Simulation summary

Formula; Space group; System; Theory; Remark; Result; experiment
Cu2PS4; I-42m; (101) surface, 13.8 Å film; rMS-RPBEl; -; DOS within ~0.2 eV of EF 0.883 states/eV per atom; -
Rb2CdF2Cl2; I4/mmm; (100) surface, 9.1 Å film; DFT-r2SCAN; -; EA 1.96 eV; -
perovskite GdMnO3; -; (100) slab, film thickness 11.1 Å; PBEsol+DMFT; not the ground state; "largest lasting magnetic moment of any d shell in the paramagnetic regime 3.859 μ_B; max. instantaneous d moment 3.953 μ_B"; -
Zr2TiSe6; P-3m1; neutral Se vacancy (site 3 of 3), 36 atoms per supercell, pure elements as reference; MS1; doubtful: it includes the strain energy of another functional's geometry; formation energy E_f 3.29 eV; -
Cu3SbTe4; I-42m; (100) slab, film thickness 12.1 Å; DFT-r2SCAN; -; "average distance from each atom to its closest neighbor 2.556 Å; film thickness measured between the outermost atomic centers 11.75 Å; minimum atomic pair distance r_min 2.484 Å"; -
SrTiO3; R-3; (10-11) slab, film thickness 13.3 Å; PBEsol+U; -; theoretical direct gap Eg,dir 4.085 eV; bulk SrTiO3 (Pm-3m): smallest direct gap 3.85 eV (spectroscopic ellipsometry at room temperature)
B2 RhGa; -; -; MACE-MPA-0 (machine-learned potential); -; formation energy per atom -0.71 eV per atom; formation enthalpy -146.4 kJ/mol, or -0.7587 eV/atom (powder, high-temperature direct synthesis calorimetry)
BaAgInP2; C2/m; (001) slab, film thickness 9.1 Å; DFT-PBEsol; -; surface energy γ 0.33 J/m2; -